* LuVNO in P4/mmm, (001) plane strained biaxially by +4.5%, remaining dimensions unchanged: r2SCAN net magnetic moment μ 0.00 Bohr magnetons per atom
* PdZn in Pmmn: HSE06 bulk modulus K 123 GPa
* MoAsP in Pca2$_1$: r2SCAN density of electronic states g(E) within roughly 0.4 eV on either side of the Fermi level 0.223 states/eV per atom
* Be$_2$CdZn$_2$Se$_5$ in I-4m2: r2SCAN mass per unit volume 5.063 g/cm³, nearest-neighbor distance averaged over all atoms 2.378 Å, a 3.892 Å, c-axis lattice parameter 28.42 Å, mean distance d$_{avg}$ of the 4 nearest atoms from the Be site 2.293 Å
* monoclinic Cu$_2$GeS$_3$, biaxial ε$_∥$ = -2%, (100) plane: HSE06 a 6.514 Å, lattice parameter b 11.10 Å, c-axis lattice parameter 6.307 Å, mass per unit volume 4.533 g/cm³, nearest-neighbor distance averaged over all atoms 2.228 Å, shortest bond length from Ge to its first coordination sphere 2.175 Å; vs experiment: Cu2GeS3 (Cc): a = 6.439, b = 11.316, c = 6.416 Å (powder XRD, on the paper's own axes); unstrained Cu2GeS3 (monoclinic, Cc): density = 4.413 g/cm³ (calculated from X-ray cell)
* Mg4CdBeS6 in P2/m: HSE06 CBM effective mass 0.31 m0
* Sc$_3$GeN$_2$ in P6$_3$/mmc, external pressure of 6 GPa: PBEsol volume 13.2 A^3/atom
* YCd$_3$ in Cmcm, external pressure of 2 GPa: HISS volume 24.3 A^3/atom; vs experiment: YCd3 (Cmcm) at ambient pressure: volume = 23.13 Å³/atom (diffraction)
* HfZr$_3$Mo$_2$Si$_4$ in Amm2, biaxial ε$_∥$ = -2%, (001) plane: r2SCAN volume 16.5 A^3/atom
* BiIn$_2$GaTe$_6$ in Cm: rev-vdW-DF2 CBM effective mass 0.27 m0
* ScGe$_2$BiTe$_5$ in P3m1: r²SCAN+rVV10 a 4.232 Å, c-axis lattice parameter 17.21 Å, mass per unit volume 6.453 g/cm³, nearest-neighbor distance averaged over all atoms 2.943 Å
* SbCl$_5$ in P2$_1$/c, external pressure of 1 GPa: HSE06+D3(BJ) CBM effective mass 0.99 m0
* Hf$_3$TiS$_8$, two-dimensional structure, lattice fixed to that of Hf$_3$TiSe$_8$: HISS electron affinity (EA) 5.33 eV
* Zr$_3$Te$_2$Se in C2/m: rev-vdW-DF2 formation enthalpy -1.01 eV/atom
* PtAg3 in Pm-3m: PBEsol bulk modulus K 153 GPa
* TaCrGe in P-62m: HSE06 formation enthalpy 0.02 eV/atom